{"compound": "SiC", "space_group": "#160", "system": "Ga_Si defect, under -1% of biaxial strain in the (111) plane, 1 in 16", "method": "MS2", "remark": "doubtful: it includes the strain energy of another functional's geometry", "substitution energy [eV]": 2.9}
{"compound": "Ti2HfCN2", "space_group": "#164", "system": "Vac_C⁰ defect, 24-atom cell", "method": "r²SCAN", "average outward relaxation of the first-neighbor shell around the defect [Å]": 0.099, "maximum displacement of a host atom from its unrelaxed position [Å]": 0.100}
{"compound": "InGa2AlO6", "space_group": "R3", "system": "neutral Ga vacancy (site 1 of 2), 40-atom cell, from the pure elements", "method": "PBE+D3(BJ)", "remark": "doubtful: it includes the strain energy of another functional's geometry", "formation enthalpy [eV]": 8.8}
{"compound": "Bi2Sb2SeTe5", "system": "2D sheet", "method": "PBE0@PBE", "calculated VBM–CBM gap [eV]": 1.6}
{"compound": "KMo2AgC2 (11-20)", "space_group": "#187", "system": "7.8 Å film", "method": "PET-OMat-S (machine-learned potential)", "specific surface energy [J/m2]": 1.0}
{"compound": "HfZr2GeSi2N8", "space_group": "Pm", "method": "PBEsol", "remark": "doubtful", "harmonic mean of the directional hole effective masses [m_0]": 1.512}
{"compound": "BiSbSeTe2", "space_group": "#10", "system": "2D sheet, 1 layer", "method": "PBE+D3(BJ)", "harmonic mean of the directional hole effective masses [m_0]": 0.256}
{"compound": "CdZnSeTe (11-20)", "space_group": "#160", "system": "6.4 Å film", "method": "HSE06@PBE", "calculated VBM–CBM gap [eV]": 2.3}
{"compound": "GaAlN2", "space_group": "#123", "system": "Vac_N⁰ defect (next to 2 Al and 4 Ga), under +0.8% of biaxial strain in the (001) plane, 32-atom cell, from the pure elements", "method": "PBEsol", "formation enthalpy [eV]": 3.7}
{"compound": "Ag2LiCl2Br (11-20)", "space_group": "#156", "system": "5.8 Å film", "method": "PBE+D3", "valence band maximum below the vacuum level [eV]": 6.4}
{"compound": "rock-salt InN", "space_group": "#225", "method": "r²SCAN", "V/N [Å^3/atom]": 13, "experimental value": "InN (P63mc): volume = 15.39 Å³/atom (diffraction)"}
{"compound": "AgW3", "space_group": "#225", "method": "SevenNet-0 (machine-learned potential)", "remark": "doubtful: the cell and its end members may not have kept one structure", "mixing energy relative to W and Ag in the Im-3m structure [meV per atom]": 494.0}
{"compound": "Y2Al3SnSi", "space_group": "#8", "system": "As_Sn defect, 1 in 4", "method": "PBEsol", "cell length a [Å]": 10.32, "b-axis length [Å]": 4.078, "length of lattice vector c [Å]": 6.770, "mean dopant–neighbour distance over the 9 closest atoms [Å]": 2.857, "lattice volume change on a per-atom basis [%]": -1.777}
{"compound": "LiPt2Sn", "space_group": "#194", "system": "Ni_Li defect, 1 in 8", "method": "PBE", "cell length a [Å]": 4.497, "length of lattice vector c [Å]": 8.190, "mean dopant–neighbour distance over the 14 closest atoms [Å]": 3.052, "lattice volume change on a per-atom basis [%]": -0.716}
{"compound": "In2SeS", "space_group": "R3m", "system": "sheet, 2 layers", "method": "r²SCAN+D4", "cleavage energy [J/m2]": 0.2}
{"compound": "Hf5Zr2N7", "space_group": "#166", "system": "C_N defect (site 4 of 4), 4.76% C", "method": "vdW-DF-C09", "average DOS within approximately ±0.4 eV of the Fermi level [states/eV per atom]": 0.295}
{"compound": "SrMg2N2", "space_group": "P-3m1", "system": "(11-20) surface, 3.6 Å film", "method": "PBE", "mean nearest-neighbor separation [Å]": 2.112, "height difference between the highest and lowest nuclei in the film [Å]": 1.727, "min. internuclear distance [Å]": 2.012}
{"compound": "In2Ga2AlAs5 (100)", "space_group": "#44", "system": "4.1 Å film", "method": "PBEsol", "mean nearest-neighbor separation [Å]": 2.449, "height difference between the highest and lowest nuclei in the film [Å]": 3.036, "min. internuclear distance [Å]": 2.399}
{"compound": "HfO2", "system": "slab model of the (001) surface, about 8 Å thick, with Si for the outermost Hf", "method": "HSE06@PBE", "calculated smallest direct gap [eV]": 5.344}
{"compound": "PbSn", "space_group": "#166", "method": "PBEsol", "cell length a [Å]": 3.431, "length of lattice vector c [Å]": 16.69, "volumetric mass density [g/cm^3]": 9.544, "mean nearest-neighbor separation [Å]": 3.414, "min. internuclear distance [Å]": 3.414}
{"compound": "In3GaTeSe3", "space_group": "#156", "system": "I_Se defect (site 1 of 3), 1 in 12", "method": "r²SCAN+D3(BJ)", "remark": "doubtful", "substitution energy [eV]": 0.9}
{"compound": "GaS", "system": "2D sheet", "method": "r²SCAN", "calculated VBM–CBM gap [eV]": 2.8}
{"compound": "Bi8O8Te3Se", "space_group": "#12", "method": "PBEsol", "bulk modulus [GPa]": 82}
{"compound": "TiPtSi", "space_group": "#216", "method": "PBE", "average electron effective mass [m_0]": 0.53}